First-principles data

TaNb4CN4 (Amm2), at 12 GPa | DFT-r2SCAN | V/N: 10.6 Å3/atom
Sc2LuAlO6 (P-6m2, no. 187) | DFT-PBEsol | orientationally averaged effective hole mass (harmonic average): 1.143 m₀
FeRhPtAl (Pmmm, no. 47) | DFT-r2SCAN | net magnetization: 0.98 μ_B/atom
ordered LiCl0.8Br0.2 (R-3m, no. 166) | BLYP | orientationally averaged effective hole mass (harmonic average): 0.863 m₀
Ga2CS (R3m, no. 160), -2% strain applied along the [0001] axis | DFT-PBEsol | frequency of the lowest Γ-point optical mode (negative values denote imaginary frequencies): 96.61 1/cm
NiSi2 (Fm-3m) | DFT-PBE | V/N: 13.5 Å3/atom; vs measured: volume = 13.17 Å³/atom (diffraction)
Mg2ZnO3 (P-3m1, no. 164) | RPBE | V/N: 10.1 Å3/atom
ZrNb2TaSi8 (C222, no. 21), +1.2% (001) biaxial strain | PET-OMAD-S (machine-learned potential) | V/N: 15.1 Å3/atom
ordered Hf0.5Ti0.5NbN2 (P2/m, no. 10) | DFT-r2SCAN | calculated electronic band gap: 0.00 eV
ordered Mg0.5Cd0.5S0.5Se0.5 (R3m, no. 160), +2.4% strain applied along the [0001] axis | DFT-PBEsol | lattice parameter a: 4.134 Å | cell parameter along the c axis: 20.76 Å | mass per unit volume: 4.017 g cm⁻³ | ⟨dNN⟩: 2.507 Å | shortest bond length from S to its first coordination sphere: 2.461 Å | longest S–neighbour distance in the first coordination sphere: 2.547 Å
SrMnTiSe4 (Imma, no. 74) | DFT (LDA) | calculated electronic band gap: 0.00 eV
ZrS2, freestanding sheet, -2% equibiaxial in-plane strain | HSE06@PBE | electron affinity χ: 4.92 eV
La2ScAlO6 (I4/m, no. 87) | DFT-r2SCAN | calculated electronic band gap: 4.00 eV
MgGeN2 (P3m1, no. 156) | DFT-r2SCAN | V/N: 11.9 Å3/atom
ordered W0.5Mo0.5O2 (P2_1/c, no. 14) | DFT (LDA) | calculated electronic band gap: 0.00 eV
NbW3S8 (P-6m2, no. 187), -3% (0001) biaxial strain | PBE+D3(BJ) | density of electronic states g(E) within roughly 0.4 eV on either side of the Fermi level: 0.197 states/eV per atom | E(ε) − E(0): 30.61 meV/atom | average in-plane stress (tensile positive): -9.589 GPa
PtCdSi (F-43m, no. 216) | DFT-r2SCAN | formation energy: -0.20 eV per atom
Ag | SevenNet-l3i5 (machine-learned potential) | V/N: 18.1 Å3/atom; vs measured: volume = 17.06 Å³/atom (diffraction)
BaPbZr2O6 (Pmm2, no. 25), +3% (010) biaxial strain | HSE06@PBE | calculated minimum direct energy gap: 4.953 eV
YAlSi2O7 (C2), on the lattice of YScSi2O7 | DFT-HSE06 | calculated electronic band gap: 5.84 eV
TaSi5C5Sn (P3, no. 143) | PET-OMat-S (machine-learned potential) | modulus of rigidity (Hill average): 97.09 GPa | Young's modulus (Voigt–Reuss–Hill average): 243.9 GPa | C11: 285.1 GPa | C12: 118.4 GPa | C13: 75.87 GPa | C33: 393.6 GPa
SiGeN2O (P21) | DFT-PBEsol (remark: doubtful) | orientationally averaged effective hole mass (harmonic average): 1.847 m₀
ordered Al0.5Ga0.5As (P-4m2, no. 115) | DFT-PBEsol (remark: doubtful) | static dielectric constant κ: 13.7
Li2AuSn (F-43m) | PW91 | formation energy: -0.55 eV per atom
B1 HfN | DFT-r2SCAN (remark: doubtful) | mean Fermi speed: 11.34 10⁵ m/s
TaCo3 (R-3m, no. 166), at 15 GPa | PET-OMAD-S (machine-learned potential) | V/N: 11.0 Å3/atom; vs measured: TaCo3 (R-3m) at ambient pressure: volume = 12.21 Å³/atom (diffraction)
ZnTe (F-43m) | RPBE+U+SOC | V/N: 30.3 Å3/atom; vs measured: volume = 28.22 Å³/atom (diffraction)
skutterudite IrSb3, -0.8% strain applied along the [111] axis | DFT-r2SCAN | V/N: 25.3 Å3/atom; vs measured: unstrained IrSb3 (Im-3): volume = 24.76 Å³/atom (diffraction)
Fe2PCl (P4mm), -2% uniaxial strain along [110] | DFT (LDA) | calculated electronic band gap: 0.00 eV
LaRh3Si2 (P6/mmm, no. 191) | WC | calculated electronic band gap: 0.00 eV; vs measured: LaRh3Si2 (Imma): band gap = 0 eV (a metal, no gap)
AgNSe2 (Imm2, no. 44) | PBE+D3(BJ) | formation energy: 0.56 eV per atom
In2GaPSb2 (I-4m2, no. 119), -1% strain applied along the [001] axis | PET-OMAD-S (machine-learned potential) | E(ε) − E(0): 0.426 meV/atom | uniaxial stress σ (positive in tension): -0.449 GPa